First-principles data

Task: estimate the PET-OMat-S (machine-learned potential) result for GeHf2SiSb2 (P-4m2) (remark: without LO-TO splitting).
Answer: highest optical phonon frequency at Γ 252 1/cm

Task: estimate the PET-MAD-S 1.6 (machine-learned potential) result for SnCd2GeAs4 (I-42m, no. 121) (remark: without LO-TO splitting).
Answer: highest optical phonon frequency at Γ 256 1/cm

Q: What does HISS give for Cu2Cd2Ca3As4 (P-3m1, no. 164) (-0.75% biaxial strain in the (11-20) plane)?
A: The atomic volume is 21.6 Å3/atom.

Task: estimate the HSE06 hybrid DFT result for NaSe (C2/m, no. 12).
Answer: mean distance between the Se site and its first-shell neighbors 2.397 Å

Q: What does r2SCAN meta-GGA give for SnZnP2 (P-4m2, no. 115) (at 8 GPa)?
A: The atomic volume is 20.6 Å3/atom.

Q: What does EAM (force field) give for Co5AlTa2 (C222, no. 21) (+1.2% uniaxial strain along [100])?
A: The atomic volume is 13.0 Å3/atom.

Task: estimate the GGA-PBEsol result for LaLuCu2O2Se2 (P4mm) (-1.6% uniaxial strain along [100]) (remark: without LO-TO splitting).
Answer: highest optical phonon frequency at Γ 501 1/cm

Q: What does PET-OMAD-S (machine-learned potential) give for Cd8Pt3Cu (Pm-3m, no. 221)?
A: The incompressibility is 88 GPa.

Task: estimate the HSE06 hybrid DFT result for CuK2F2Br2 (C2/m, no. 12) (remark: doubtful: two programs disagree under PBEsol).
Answer: calculated band gap 2.61 eV

Task: estimate the r2SCAN meta-GGA result for AgAl3As2Te2 (P-4m2) (+1.6% biaxial strain in the (100) plane, other dimensions held) (remark: doubtful).
Answer: static dielectric constant ε0 10.2

Q: What does GGA-PBEsol give for Ga2InNPAs (P1, no. 1)?
A: The calculated band gap is 0.00 eV.

Task: estimate the r2SCAN meta-GGA result for Zn2CdMgSe2S2 (C2, no. 5) (-0.75% biaxial strain in the (001) plane).
Answer: calculated minimum direct band gap 2.258 eV

In the lab, PdTe (NiAs-type hexagonal, P63/mmc) shows a resistivity of 61.7 μΩ cm (single crystal, 300 K, four-probe resistivity).
Q: What does GGA-PBEsol give for PdTe (Cmcm, no. 63)?
A: The electrical resistivity at 300 K is 16.8 uOhm cm.

Q: What does r²SCAN+D3(BJ) give for CaN6 (Fddd, no. 70)?
A: The atomic volume is 13.0 Å3/atom.

Q: What does BEEF-vdW give for Zr3IrNi2Zn3 (P-62m)?
A: The average DOS within approximately ±0.2 eV of the Fermi level is 0.783 states/eV per atom.

Q: What does GGA-PBEsol give for GaRhRuHf (F-43m, no. 216) (+3% biaxial strain in the (001) plane)?
A: The wavenumber of the lowest-lying optical phonon at the Brillouin zone centre (negative if imaginary) is 152.9 1/cm.